- TaMo [Cmme]: r2SCAN+SOC V/N 16.7 A^3/atom
- ZrGa2Al3 [P-4m2]: HISS V/N 18.0 A^3/atom
- ordered AlP0.25As0.75 [I-42m]: GFN1-xTB (tight binding) V/N 21.6 A^3/atom
- ordered Hf0.5Zr0.5S2 [P-3m1]: r2SCAN+D3(BJ) V/N 22.4 A^3/atom
- baddeleyite-type titanium(IV) oxide: MACE-MPA-0 (machine-learned potential) V/N 10.0 A^3/atom [experiment: volume 8.68 Å³/atom (diffraction)]
- PbGe3 [P-4m2]: LAK V/N 29.2 A^3/atom
- zinc-blende ZnSe [F-43m], +1% biaxial strain in the (110) plane: DFT (LDA) V/N 21.7 A^3/atom [experiment: unstrained ZnSe (F-43m): volume 22.76 Å³/atom (diffraction)]
- α-VIr, uniaxially strained by -2.4% along [010]: PET-OMat-S (machine-learned potential) V/N 13.8 A^3/atom [experiment: unstrained VIr (Cmmm): volume 13.67 Å³/atom (diffraction)]
- GaAlB2P4 [Pm], -1.6% biaxial strain in the (100) plane: MACE-MPA-0 (machine-learned potential) V/N 15.6 A^3/atom
- HgZn5S4Te2 [R3]: DFT-HSE06 V/N 23.7 A^3/atom
- NiAu7 [Fm-3m]: HISS V/N 16.7 A^3/atom
- AlBP2 [Pmn21], uniaxially strained by +0.8% along [001]: DFT-PBEsol V/N 15.6 A^3/atom
- TaZrMo2P4 [Amm2]: r2SCAN+SOC V/N 15.8 A^3/atom
- TaV3S4Se4 [P3m1]: r2SCAN+D3(BJ) (remark: doubtful) V/N 19.4 A^3/atom
- Cs2Sn2BrCl5 [Cm]: PET-MAD-S 1.6 (machine-learned potential) V/N 34.5 A^3/atom
- Lu2ZnIn [P4/mmm]: DFT-r2SCAN V/N 22.6 A^3/atom
- Ti3Rh2NiGaAl2 [Amm2]: DFT-PBEsol V/N 14.3 A^3/atom
- thallous hexafluorophosphate (TlPF6) [R-3m], (0001) biaxial strain, ε = -0.8%: DFT (LDA) V/N 13.2 A^3/atom [experiment: unstrained TlPF6 (Pa-3): volume 15.64 Å³/atom (diffraction)]
- Mg2NiO3 [Immm], -1% uniaxial strain along [100]: rigid-ion Morse (force field) V/N 9.4 A^3/atom
- Mg2LaZn2 [I4/mmm], (110) biaxial strain, ε = -2%: DFT-HSE06 V/N 22.8 A^3/atom
- V5Ni [P-1]: HSE12 V/N 12.5 A^3/atom
- Fe5W3 [R32]: DFT-PBEsol V/N 12.4 A^3/atom
- Cs3LiMoWO8 [P3m1]: PET-OMat-S (machine-learned potential) V/N 22.1 A^3/atom
- Sn3ZnO4 [Amm2], (001) biaxial strain, ε = -2%: r2SCAN+D3(BJ) V/N 16.6 A^3/atom
- Mo3Rh2Co [P-6m2]: MACE-MPA-0 (machine-learned potential) V/N 14.3 A^3/atom
- GaAl3Sb3As [Pmm2]: DFT-HSE06 V/N 27.6 A^3/atom
- CsLuInF7 [Amm2]: DFT-r2SCAN V/N 16.4 A^3/atom
- Ag2CdGeS4 [I-42m]: PET-MAD-S 1.6+D3(BJ) (machine-learned potential) V/N 22.6 A^3/atom
- YIn4As5 [I-4m2]: HISS V/N 29.1 A^3/atom
- InGaAsP [R3m]: GFN1-xTB (tight binding) V/N 25.1 A^3/atom
- BeCdSe2 [I-42d]: PET-OMAD-S (machine-learned potential) V/N 21.7 A^3/atom
- PtAl3 [R-3m]: HSE12s V/N 15.7 A^3/atom